Computed values

Within r2SCAN meta-GGA, the palladium ruthenium fluoride PdRuF6 (R-3, #148) ((0001) plane strained biaxially by -0.5%) (remark: doubtful: two programs disagree under PBEsol) is found to have a density of states within about 0.2 eV of the Fermi energy of 0.551 states/eV per atom.
Within DFT-LDA, intermetallic Ti4PdAg3 (P4/mmm, #123) (lattice parameters set to Sc4PdAg3 values) is found to have a density of states within about 0.2 eV of the Fermi energy of 1.595 states/eV per atom, a spin polarisation near the Fermi level of 2.33 % and a maximum spin magnetic moment on a single atom of 0.643 μB.
Within r2SCAN-L, intermetallic Hf5Pd3 (P4/mmm, #123) is found to have an average volume per atom of 19.2 A^3/atom.
the magnesium lead tin sulfide MgPb3SnS5 (R3m, #160) was studied in GGA-PBEsol, where its incompressibility equals 63 GPa.
Within HSE06 hybrid DFT, GeInSb (P2_13, #198) (lattice parameters set to AuGeSb values) (remark: without LO-TO splitting) is found to have a highest optical phonon frequency at Γ of 235 cm⁻¹.
Within HSE06 hybrid DFT, intermetallic Ta4NbV2 (Cmmm, #65) is found to have a ΔHf of -0.03 eV per atom.
TaRh2In (Fm-3m) was studied in MACE-MPA-0 (machine-learned potential) (remark: without LO-TO splitting), where its highest optical phonon frequency at Γ equals 175 cm⁻¹.
Within r2SCAN meta-GGA, LiAg2SbS4 (I-4) (-1% uniaxial strain along [110]) (remark: without LO-TO splitting) is found to have a highest optical phonon frequency at Γ of 364 cm⁻¹.
intermetallic NbMoRu (P4/nmm, #129) was studied in HSE12s, where its calculated Eg equals 0.00 eV.
half-Heusler FeSbTa ((111) plane strained biaxially by +1.6%) was studied in PET-OMat-S (machine-learned potential), where its mean phonon thermal conductivity κph at a temperature of 300 K equals 20.69 W/mK, its κph(300 K) perpendicular to the c axis equals 20.49 W/mK, its c-axis lattice thermal conductivity at 300 K equals 21.09 W/mK and its mean κ_lat of the monoisotopic crystal at T = 300 K equals 20.83 W/mK. Experiment gives unstrained FeSbTa (F-43m) a thermal conductivity of 8.8 W/(m K) (polycrystal, 295 K, laser flash).
AsCo4La2Sb3 (Amm2, #38) was studied in GGA-PBEsol, where its average volume per atom equals 19.0 A^3/atom.
GeRh4SiTi2 (Cmmm, #65) was studied in HISS, where its density of states within about 0.4 eV of the Fermi energy equals 0.131 states/eV per atom, its Hill-averaged shear modulus GH equals 103.5 GPa, its E_VRH equals 273.4 GPa, its ω_max(Γ) of the simulation cell equals 378.6 cm⁻¹, its Poisson's ratio (Hill) equals 0.320 and its longitudinal wave speed cL in a polycrystal equals 6.478 km/s.
Within HSE06 hybrid DFT, the calcium nickel boride CaNi3B (P4mm, #99) (lattice parameters set to CaPt3B values) (remark: doubtful: a control may not isolate what it is meant to, or may not be quite as described) is found to have a lowest zone-centre optic mode frequency (negative when imaginary) of 114.7 cm⁻¹.
Within PET-MAD-S 1.6 (machine-learned potential), InScMo2O8 (P-3m1) (remark: without LO-TO splitting) is found to have a highest optical phonon frequency at Γ of 943 cm⁻¹.
the beryllium zinc sulfide BeZn2S3 (Imm2, #44) (at p = 3 GPa) was studied in r2SCAN+D3(BJ)-ATM, where its average volume per atom equals 17.0 A^3/atom.
Within GGA-PBEsol, the cesium scandium selenide CsScSe2 (P-3m1, #164) is found to have a total (electronic + ionic) dielectric constant of 16.4.
Within r2SCAN meta-GGA, BaBiCaGe (Pmmm, #47) (lattice parameters set to BaCaSnBi values) (remark: without LO-TO splitting) is found to have a highest optical phonon frequency at Γ of 136 cm⁻¹.
L12 Pt3V was studied in SCAN, where its net magnetic moment μ equals 0.39 Bohr magnetons per atom. In the lab, Pt3V (Pm-3m) shows a saturation moment per atom of 0.0253 μB (Cu3Au type, atomically ordered).
Within r2SCAN meta-GGA, CsIO6Pb (P312, #149) (at p = 5 GPa) is found to have an average volume per atom of 17.5 A^3/atom.
intermetallic NbAu (P4/mmm, #123) was studied in PET-OMat-S (machine-learned potential), where its Hill-averaged shear modulus GH equals 69.76 GPa, its E_VRH equals 184.7 GPa, its C11 equals 243.5 GPa, its C12 equals 132.3 GPa, its C13 equals 139.2 GPa and its C33 equals 263.7 GPa.
Within DFT-LDA, intermetallic ScPt3Al2 (P4/mmm, #123) is found to have a ΔHf of -1.09 eV per atom.
Within AM05, the zirconium ruthenium silicide ZrRu3Si2 (P6/mmm, #191) is found to have an average volume per atom of 15.0 A^3/atom.
intermetallic RuAuSn4 (P4/mmm, #123) was studied in GGA-PBEsol, where its average volume per atom equals 22.5 A^3/atom.
CsCl-type CoSi ((001) plane strained biaxially by -1.5%) was studied in r2SCAN meta-GGA, where its net magnetic moment μ equals 0.43 Bohr magnetons per atom.